Computed values

compound; space group; case; method; result; expt.
La2NiNpS5; Cmc21; 237Np Mössbauer spectrum; r2SCAN; isomer shift against NpAl2 (Np) 17 mm/s; -
monoclinic NiBi3; #11; -; r²SCAN+rVV10; states at the Fermi level 0.44 per eV per atom; -
monoclinic Ca2LuWO6; #12; -; r²SCAN+U shifted to the HSE06 gap; "refractive index at 589 nm (at 24° from a) 2.19; refractive index at 589 nm (at 14° from b) 2.22; refractive index at 589 nm (at 54° from c) 2.25"; -
triclinic C16H20N4O4; #2; -; r²SCAN+rVV10; volume 9 Å³/atom; volume 9.54 Å³/atom (100 K, diffraction)